| Compound | Symmetry | Case | Method | Remark | Result | measured |
|---|---|---|---|---|---|---|
| monoclinic CoPtIr2Ge2Si6 | Pm | biaxial ε_∥ = -1%, (001) plane | DFT-HSE06 | - | calculated band gap 0.0 eV | - |
| orthorhombic plutonium cobalt carbide (PuCoC2) | Amm2 | biaxial ε_∥ = +1.5%, (001) plane | vdW-DF2 | - | net magnetic moment 1.2 μB per atom | - |
| rhombohedral Ta2Nb2SiC2 | R3m | biaxial ε_∥ = +1.2%, (0001) plane | DFT-r2SCAN | doubtful | energy relative to the unstrained cell 3.146 meV/atom | - |
| tetragonal Al4W5 intermetallic | I4/mmm | - | DFT-r2SCAN | doubtful: the cell is unstable against strain in DFT | elastic constant C11 187.9 GPa; elastic constant C12 256.1 GPa; elastic constant C13 167.6 GPa; elastic constant C33 297.5 GPa; elastic constant C44 141.9 GPa | - |
| Ag3TiF7 | R3m | - | revTPSS | - | volume 13 Å³ per atom | - |
| tetragonal Zr5Ru4Co intermetallic | P4/mmm | P = 3 GPa | DFT-r2SCAN | - | change in volume -1.559 % | - |
| tetragonal Co3AgAl4 intermetallic | P4/mmm | P = 6 GPa | HSE12s | - | volume 12 Å³ per atom | - |
| triclinic TaCoIrAl5 intermetallic | P1 | - | MACE-MPA-0 (machine-learned potential) | doubtful: it relaxed to a cell whose proportions differ from the given one's by over 8% | shear modulus (Hill average) 47.54 GPa; Young's modulus (Hill average) 129.1 GPa; highest zone-centre vibration of the computed cell 368.5 cm⁻¹; energy relative to the Pmm2 order 11.49 meV/atom; Poisson's ratio (Hill average) 0.358; longitudinal speed of sound in a polycrystal 5.145 km/s | - |
| trigonal indium cadmium gallium fluoride (InCdGaF6) | P312 | - | PET-MAD-S 1.6 (machine-learned potential) | - | bulk modulus 36 GPa | - |
| monoclinic AuAg4CuSn4 intermetallic | Pm | P = 2 GPa | DFT-PBEsol | - | lattice constant a 5.861 Å; lattice constant b 4.592 Å; lattice constant c 7.549 Å; density 9.597 g/cm³; mean distance to the nearest neighbour 2.744 Å; shortest distance from Sn to its first shell of neighbours 2.659 Å | - |
| tetragonal Mo2Co4PtGeSi4 | I4mm | - | MACE-MPA-0 (machine-learned potential) | - | lowest optical phonon at the zone centre (negative if imaginary) 76.38 cm⁻¹ | - |
| rhombohedral Sc4PtZnAlGa | R3m | - | DFT-PBEsol | - | volume 18 Å³ per atom | - |
| rhombohedral thallium oxide (Tl2O) | R-3m | - | rev-vdW-DF2 | - | volume 23 Å³ per atom | volume = 22.51 Å³/atom (diffraction) |
| trigonal HfZrFe4 intermetallic | P-3m1 | in the HfTiFe4 lattice | MACE-MPA-0 (machine-learned potential) | - | elastic constant C44 54.37 GPa; Poisson's ratio (Hill average) 0.350; longitudinal speed of sound in a polycrystal 5.195 km/s; transverse speed of sound in a polycrystal 2.496 km/s; elastic Debye temperature 350.2 K | - |
| hexagonal Mn3S2Te | P63mc | in the Mg3S2Te lattice | DFT-HSE06 | - | largest spin moment on one atom 4.567 μB | - |
| monoclinic NbTe2 | - | +1.5% uniaxial strain parallel to [010] | DFT-PBEsol | - | density of states within about 0.2 eV of the Fermi level 0.409 states/eV per atom; energy relative to the unstrained cell 1.533 meV/atom; uniaxial stress, positive in tension 1.382 GPa | - |
| hexagonal magnesium gold boride (MgAuB4) | P6/mmm | - | DFT-r2SCAN | doubtful | lattice constant c 7.269 Å | - |
| Hg2Cd6S7Se | P3m1 | -1% biaxial strain in the (11-20) plane | Stillinger-Weber (force field) | - | volume 25 Å³ per atom | - |
| Al5As4Sb | Imm2 | +2.4% biaxial strain in the (001) plane | DFT-PBEsol | - | energy relative to the unstrained cell 8.177 meV/atom; mean in-plane stress, positive in tension 2.231 GPa | - |
| orthorhombic Co2AgNi2Al5 intermetallic | Amm2 | - | DFT-r2SCAN | - | density of states within about 0.2 eV of the Fermi level 0.362 states/eV per atom; spin polarisation near the Fermi level -3.19 %; largest spin moment on one atom 0.943 μB | - |
| orthorhombic BrI | Cmcm | ε_biax = -3% in the (001) plane, all other strains zero | revPBE0 | - | calculated band gap 2.9 eV | - |
| Rb2LiNiF6 | Fm-3m | spins alternating (001) planes | AM05 | - | net magnetic moment 0.0 μB per atom | - |
| orthorhombic lanthanum platinum phosphide (La2Pt8P) | Amm2 | +2.4% uniaxial strain parallel to [100] | DFT-r2SCAN | - | density of states within about 0.4 eV of the Fermi level 0.442 states/eV per atom; energy relative to the unstrained cell 6.449 meV/atom; uniaxial stress, positive in tension 4.574 GPa | - |
| tetragonal Sr5Ba intermetallic | P4/mmm | - | DFT-HSE06 | - | density of states within about 0.2 eV of the Fermi level 0.987 states/eV per atom | - |
| monoclinic hafnium tin platinum telluride (HfSnPt2Te8) | P2/m | - | r2SCAN+rVV10 | - | density of states within about 0.4 eV of the Fermi level 0.306 states/eV per atom | - |
| tetragonal B2PAs | I-42d | +0.8% uniaxial strain parallel to [001] | r2SCAN+rVV10 | - | hole mass (harmonic mean over directions) 0.254 m_e; energy relative to the unstrained cell 0.718 meV/atom; uniaxial stress, positive in tension 2.396 GPa | - |
| tetragonal YScOS2 | P4/nmm | - | MACE-MPA-0 (machine-learned potential) | - | shear modulus (Hill average) 40.41 GPa; Young's modulus (Hill average) 104.5 GPa; elastic constant C11 157.2 GPa; elastic constant C12 54.79 GPa; elastic constant C13 47.78 GPa; elastic constant C33 145.5 GPa | - |
| trigonal WReS2Te2 | P-3m1 | - | r2SCAN+D3(BJ) | - | formation energy -0.3 eV per atom | - |
| rhombohedral strontium osmium bismuth oxide (Sr2OsBiO6) | R-3 | in the Ba2OsBiO6 lattice | PBEsol+SOC | - | net magnetic moment 0.3 μB per atom | - |
| orthorhombic manganese ruthenium germanide (Mn4RuGe) | Cmmm | - | DFT-PBEsol | doubtful | net magnetic moment 0.2 μB per atom | - |
| tetragonal manganese phosphide (Mn3P) | I-4 | - | BEEF-vdW | doubtful: it includes the strain energy of another functional's geometry | formation energy -0.4 eV per atom | - |
| monoclinic Ba2Mg4CoPt intermetallic | Pm | - | DFT-PBEsol | - | net magnetic moment 0.0 μB per atom | - |